Task: estimate the MEAM (force field) result for Fe2Co2Ni (R3m) (+1.5% strain along the [11-20] axis, no transverse cell relaxation).
Answer: E(ε) − E(0) 2.303 meV per atom and tension-positive uniaxial stress 4.242 GPa

Q: What does r²SCAN give for Au3Sn2Cu2Al2 (P3m1) (remark: doubtful: it includes the strain energy of another functional's geometry)?
A: The formation energy per atom is -0.09 eV atom⁻¹.

Task: estimate the r²SCAN result for Fe2CoPd (P4/mmm) (ε_biax = -4.5% in the (001) plane, all other strains zero).
Answer: DOS near EF (about ±0.2 eV) 0.459 states/eV per atom, average band velocity magnitude at EF 5.097 10⁵ m/s, spin polarization near the Fermi level -45.86 % and largest local spin magnetic moment μ_spin 3.044 Bohr magnetons

Q: What does MS2 give for rock-salt LaSe (under an applied pressure of 6 GPa)?
A: The computed bandgap energy is 0.00 eV.
In experiments on LaSe (NaCl type, Fm-3m) at ambient pressure, the band gap is 0 eV (a metal, no gap).

Task: estimate the optB88-vdW result for a 2D sheet of SnSSe.
Answer: harmonic mean of the directional hole effective masses 0.386 m_0

Q: What does GGA-PBEsol give for ordered Mg0.25Zn0.75O (Amm2) (uniaxial strain ε = -1% along [100])?
A: The lattice parameter along the a axis is 3.231 Å, the unit-cell edge length b is 7.835 Å, the c-axis length is 7.826 Å, the crystallographic density Dx is 4.769 g/cm3, the ⟨dNN⟩ is 1.942 Å and the shortest bond length from Zn to its first coordination sphere is 1.938 Å.

Q: What does SevenNet-0 (machine-learned potential) give for InGa2ScN4 (P-42m)?
A: The elastic tensor component C44 is 80.53 GPa.

Q: What does r²SCAN give for HfV4C3 (P6_3/mmc) (uniaxial strain ε = +1% along [0001])?
A: The DOS near EF (about ±0.4 eV) is 0.669 states/eV per atom, the E(ε) − E(0) is 1.136 meV per atom and the tension-positive uniaxial stress is 3.374 GPa.

Task: estimate the MACE-MPA-0 (machine-learned potential) result for Ba2PbNbO6 (P4/mmm).
Answer: polycrystalline shear modulus in the Voigt-Reuss-Hill approximation 52.98 GPa, aggregate Young's modulus Y (VRH) 137.5 GPa, elastic tensor component C11 183.1 GPa, elastic tensor component C12 86.33 GPa, elastic tensor component C13 65.21 GPa and elastic tensor component C33 221.4 GPa

Task: estimate the vdW-DF-C09 result for ordered ReS1.5Te0.5 (P3m1).
Answer: DOS near EF (about ±0.2 eV) 0.812 states/eV per atom and largest local spin magnetic moment μ_spin 0.000 Bohr magnetons

Q: What does GGA-PBE give for SrZrO3 (Pm-3m) (lattice fixed to that of SrRuO3)?
A: The B0 is 283 GPa.
Measurements on unstrained SrZrO3 (Pnma) find a bulk modulus of 157 GPa (powder, quoted from McKnight et al. and Knight and Bull).

Task: estimate the r²SCAN result for rock-salt ScS (ε_biax = +1.5% in the (111) plane).
Answer: DOS near EF (about ±0.2 eV) 0.522 states/eV per atom, average band velocity magnitude at EF 7.291 10⁵ m/s, E(ε) − E(0) 3.535 meV per atom and mean in-plane stress (negative in compression) 2.292 GPa

Q: What does r²SCAN give for SiC (C2/m)?
A: The B0 is 201 GPa.
Experimentally, SiC (β (cubic), F-43m) has a bulk modulus of 210 GPa.

Task: estimate the GFN1-xTB (tight binding) result for β-Si3N4 (ε_biax = -2.4% in the (0001) plane, all other strains zero).
Answer: computed bandgap energy 5.42 eV
When unstrained Si3N4 (amorphous) is measured, the band gap is 5.0 eV (approximate value).

Q: What does GGA-PBEsol give for 2H-WSe2 (shear strain of +4.5% between the [1-100] and [0001] directions) (remark: doubtful)?
A: The me* is 0.44 m_0.

Task: estimate the PET-OMAD-S (machine-learned potential) result for SbAlPAs (R3m).
Answer: cell volume per atom 26.6 Å3/atom

Task: estimate the WC result for LiNbSe3 (R3c) (remark: doubtful: it includes the strain energy of another functional's geometry).
Answer: formation energy per atom -0.75 eV atom⁻¹

Q: What does BLYP give for Cu2InGaO4 (Pnnm) (ε_biax = +1% in the (100) plane)?
A: The computed minimum direct energy gap is 0.181 eV.

Task: estimate the GGA-PBEsol result for CoAuC4 (R-3m) (lattice fixed to that of CoNiC4).
Answer: computed bandgap energy 0.00 eV

Q: What does BLYP give for CoFe (Pm-3m)?
A: The DOS near EF (about ±0.2 eV) is 0.733 states/eV per atom, the spin polarization near the Fermi level is -65.71 % and the largest local spin magnetic moment μ_spin is 2.716 Bohr magnetons.
When it is measured, the ordered moment is 2.9 μB (for Fe).

Task: estimate the revPBE+D3(BJ) result for AuIn (P4/mmm) (uniaxial strain ε = +1% along [001]) (remark: without LO-TO splitting).
Answer: highest optical phonon frequency at Γ 109 cm^-1

Task: estimate the PET-OMat-S (machine-learned potential) result for defect chalcopyrite CdGa2Se4 (ε_biax = -0.75% in the (110) plane).
Answer: cell volume per atom 26.8 Å3/atom
Experimentally, unstrained CdGa2Se4 (I-4) has a volume of 25.28 Å³/atom (diffraction).

Task: estimate the GGA-PBEsol result for Sr3MgFe2O6 (P4/mmm).
Answer: formation energy per atom -2.18 eV atom⁻¹

Q: What does r²SCAN give for In2GaN3 (Imm2) (remark: without LO-TO splitting)?
A: The highest optical phonon frequency at Γ is 630 cm^-1.